Task: estimate the rev-vdW-DF2 result for a Nb-for-vanadium substitution in MoTaV<sub>4</sub> [F-43m] (sublattice concentration 1/16) (remark: doubtful: it includes the strain energy of another functional's geometry).
Answer: substitution energy 0.69 eV

Q: What does DFT (LDA) give for a (110) slab of Pd (palladium) (9.6 Å slab)?
A: The work function is 5.30 eV.
In experiments on it, the work function is 5.2 eV (single crystal, (110) face, photoemission).

Q: What does DFT (LDA) give for SeTe<sub>2</sub> [C2] (remark: doubtful: it includes the strain energy of another functional's geometry)?
A: The energy of mixing from Te and Se in the P3121 structure is -27.43 meV/atom.

Q: What does PW91 give for B20 AlPt (remark: doubtful: it includes the strain energy of another functional's geometry)?
A: The formation energy is -1.06 eV per atom.
Experimentally, it has a formation enthalpy of -199.9 kJ/mol (quoted from the de Boer and Pretorius compilations).

Q: What does rev-vdW-DF2 give for the (010) surface of Ge5C3 [Cm] (8.4 Å film)?
A: The work function is 4.49 eV.

Task: estimate the HSE06@PBE result for a sheet of BiSbS3 [Cm] (2 layers).
Answer: ionization potential 6.36 eV

Task: estimate the WC result for a (0001)-oriented slab of Sc<sub>2</sub>O<sub>3</sub> (scandia) (thickness ≈ 7 Å, S substituted for the outermost O).
Answer: calculated band gap 0.00 eV

Task: estimate the rev-vdW-DF2 result for a sheet of W2Te3S [Cm] (1 layer).
Answer: electron affinity 3.83 eV

Task: estimate the MACE-MPA-0 (machine-learned potential) result for NaCl (sodium chloride).
Answer: shear modulus (Hill average) 13.94 GPa, Young's modulus (Hill average) 34.17 GPa, elastic constant C11 42.82 GPa, elastic constant C12 9.70 GPa, elastic constant C44 12.42 GPa and Poisson's ratio (Hill average) 0.226
Experimentally, it has a shear modulus of 15.3 GPa (halite), a Young's modulus of 40 GPa (polycrystal, hot forged), a C11 of 48.7 GPa (cubic, single crystal, 298 K), a C12 of 12.3 GPa (rock-salt, single crystal, 293 K), a C44 of 12.8 GPa (293 K) and a Poisson's ratio of 0.24 (Voigt average from experimental elastic constants).

Task: estimate the DFT-PBE result for a Ta-for-Ti substitution (site 1 of 2) in ordered Hf<sub>0.25</sub>Ti<sub>0.75</sub>O<sub>2</sub> [P2/m] (sublattice concentration 1/6) (remark: doubtful).
Answer: net spin moment of the cell 0.038 μB and largest spin moment on one atom 0.051 μB

Q: What does DFT-r2SCAN give for a neutral P-on-Cr antisite in WCr2P3 [P-6m2] (24-atom cell, from the pure elements) (remark: doubtful: it includes the strain energy of another functional's geometry)?
A: The formation energy is 3.70 eV.

Task: estimate the AM05 result for the neutral Li vacancy in ferroelectric lithium niobate [R3c] (simulation box of 40 atoms).
Answer: calculated widest gap near the Fermi level 3.238 eV and calculated gap between filled and empty levels 0.000 eV
When undoped LiNbO3 (R3c) is measured, the band gap is 3.76 eV (powder, diffuse reflectance).

Task: estimate the revTPSS result for a C-for-N substitution (site 2 of 4) in GeMg<sub>2</sub>N<sub>4</sub>Si [Pc] (sublattice concentration 1/16) (remark: doubtful: it includes the strain energy of another functional's geometry).
Answer: substitution energy 3.41 eV

Q: What does DFT-PBEsol give for wurtz-stannite CdLi<sub>2</sub>S<sub>4</sub>Sn?
A: The lattice constant a is 7.941 Å, the lattice constant b is 6.935 Å, the lattice constant c is 6.492 Å, the density is 3.467 g/cm³, the mean distance to the nearest neighbour is 2.413 Å and the mean distance from Sn to its 4 nearest neighbours is 2.406 Å.
When it is measured, a = 7.955, b = 6.968, c = 6.489 Å (296 K, diffraction, on the paper's own axes).

Task: estimate the DFT-r2SCAN result for a Ti-for-Hf substitution in CHfNZr [P3m1] (sublattice concentration 1/9).
Answer: density of states within about 0.4 eV of the Fermi level 0.294 states/eV per atom

Task: estimate the DFT-PBE result for ClCsIRb [P4mm].
Answer: calculated widest gap near the Fermi level 4.059 eV and calculated gap between filled and empty levels 4.059 eV